GaTi2C [R-3m, #166], (11-20) surface, film thickness 7.6 Å by HSE => calculated energy band gap 0.00 eV
Cd2K2STe2 [C2/m, #12] by OFR2 => calculated energy band gap 1.81 eV
BiCa4Te2Br [I4/mmm, #139], (100) surface, film thickness 6.3 Å by HSE => calculated energy band gap 2.25 eV
Ba2ThAg2Se5 [C2/m], (010) surface, 6.5 Å film by HSE => calculated energy band gap 1.74 eV
Pd [Fm-3m], (311) surface, 10.5 Å film by vdW-DF-C09 => calculated energy band gap 0.00 eV [experiment: bulk Pd (Fm-3m): band gap 0 eV (a metal, no gap)]
HfSc4N4 [R-3m, #166], (10-11) surface, film thickness 5.5 Å by HSE03 => calculated energy band gap 0.00 eV
Ag5Sn [C2/m] by HISS => calculated energy band gap 0.00 eV
MgCd2Hg2Te5 [Imm2], (100) surface, 9.2 Å film by MS-B86bl => calculated energy band gap 1.24 eV
ordered InP0.5Sb0.5 [P21/m, #11] by r²SCAN => calculated energy band gap 0.00 eV
Cu2Ag3Co [P3m1, #156] by r²SCAN => calculated energy band gap 0.00 eV
NbBiO4 [Cmc21, #36], (110) surface, film thickness 3.8 Å by HSE => calculated energy band gap 4.37 eV [experiment: bulk NbBiO4 (phase not stated): band gap 2.6 eV]
In2PdPtBa [P4/nmm, #129], (100) surface, film thickness 4.7 Å by HSE => calculated energy band gap 0.00 eV
α-PbO2-type SnO2 by HSE => calculated energy band gap 3.19 eV [experiment: SnO2 (Pbcn): band gap 3.74 eV (film, optical transmission)]
RaPo [Fm-3m, #225], (110) surface, film thickness 12.9 Å by WC => calculated energy band gap 0.84 eV
AlPd4YMg2 [R-3m, #166], (11-20) surface, film thickness 6.8 Å by HISS => calculated energy band gap 0.00 eV
SnTiGe2O8 [Immm, #71] by DD-r2SCANH => calculated energy band gap 4.24 eV
ScCuB [Cmcm], (100) surface, 3.4 Å film by GAM => calculated energy band gap 0.00 eV
ordered Sc2In0.5Al0.5, (11-20) slab, ~7 Å thick, outermost Al replaced by Cd by HSE => calculated energy band gap 0.00 eV
AlGaIn2Se6 [C2/c, #15], (110) surface, film thickness 8.7 Å by HSEsol => calculated energy band gap 2.22 eV
MoTa2S5Se [Cm, #8], ultrathin sheet, 2 ML by r2SCAN+D3(BJ) => calculated energy band gap 0.00 eV
RbO4I [I41/a], (001) surface, 12.9 Å film by HSE (remark: doubtful: two programs disagree under PBEsol) => calculated energy band gap 4.79 eV
Al3Zr5 [I4/mcm, #140] by OFR2 => calculated energy band gap 0.00 eV
ZnNb4Si [P4/mcc, #124] by r²SCAN => calculated energy band gap 0.00 eV
AuLaBa2 [P4mm, #99], (110) surface, film thickness 13.8 Å by HSE => calculated energy band gap 0.00 eV